| Formula | Space group | Case | Functional | Remark | Result | measured |
|---|---|---|---|---|---|---|
| antifluorite Li2Se(111) surface | - | 10.3 Å thick | PBEsol+D3(BJ) | - | surface energy per unit area 0.69 J/m^2 | - |
| monoclinic ordered W0.5Mo0.5Se2 | C2/m | - | r2SCAN+D3(BJ) | - | cell volume per atom 20.5 Å³ per atom | - |
| rhombohedral Hf2Zr2N3 | R3m | C_N center (next to 3 Hf and 3 Zr), biaxially strained by -0.8% in the ordered crystal's own (0001) plane, 1 out of 12 | r2SCAN meta-GGA | doubtful: the average over energy may be far from the value at the Fermi level itself, and can even change the other way | electronic density of states near the Fermi level (within about 0.4 eV) 0.440 states/eV per atom | - |
| monoclinic ordered Si1.5Ge1.5N4 | Pm | - | r2SCAN meta-GGA | - | enthalpy of formation -0.71 eV per atom | - |
| FeB-type TiSi | Pnma | (100) surface, 16.3 Å film | DFT-LDA | - | workfunction 3.15 eV | - |
| hexagonal ordered InGa0.5Al0.5O3 | P-6m2 | neutral Ga_In center, 30-atom host supercell | DFT-LDA | - | theoretical width of the largest electronic gap close to EF 1.685 eV; theoretical gap between the highest occupied and lowest unoccupied levels 1.685 eV | - |
| tetragonal ordered Ni3Ge0.5Si0.5 | P4/mmm | neutral Va_Ge center, vs. pure elements, 32 atoms/cell | PET-OMat-S (machine-learned potential) | - | E_f 2.88 eV | - |
| WC-type NbN | - | - | DFT (PBE) | - | cell volume per atom 10.9 Å³ per atom | volume = 10.44 Å³/atom (diffraction) |